Formula  Space group  System  Functional  Cell volume per atom [A^3/atom]  expt.
Ge₂SiC  P6̄m2  -  rev-vdW-DF2  22  -
W2SeTe3  P-6m2  P3m1 order with 15% unlike pairs  PET-OMat-S+D3(BJ) (machine-learned potential)  23  -
tantalum pentoxide (Ta₂O₅)  Cmmm  ε_biax = -0.5% in the (001) plane  rev-vdW-DF2  14  unstrained Ta2O5 (Pmmm): volume 12.73 Å³/atom (diffraction)
Ag₃In₃Sb₂ (silver indium antimonide)  Pmm2  at a pressure of 4 GPa  LAK  24  -
Ga₆PAs₅  P3m1  -  SevenNet-l3i5 (machine-learned potential)  23  -
ordered GeHf₀.₅Zr₀.₅O₃  P4mm  -  r2SCAN meta-GGA  14  -
Cd₂ZnSeTe₂  P3m1  ε_biax = -1.6% in the (101̄0) plane  PET-OMAD-S (machine-learned potential)  30  -
hcp titanium  -  -  PET-OMAD-S (machine-learned potential)  17  volume 17.66 Å³/atom (diffraction)
ordered Ba₀.₅Ca₀.₅Hf₀.₅Zr₀.₅O₃  I4̄  ε_biax = +0.5% in the (100) plane  DFT (PBEsol)  14  -
TaW₃S₈ (tantalum tungsten sulfide)  Cm  -  PBE+D3(BJ)  18  -
strontiofluorite (strontium fluoride)  -  ε_biax = +1.5% in the (001) plane  PBE+D3(BJ)  17  unstrained SrF2 (Fm-3m): volume 16.26 Å³/atom (diffraction)
Na₂PdI₆ (sodium palladium iodide)  I4/mmm  -  PET-OMat-S (machine-learned potential)  38  -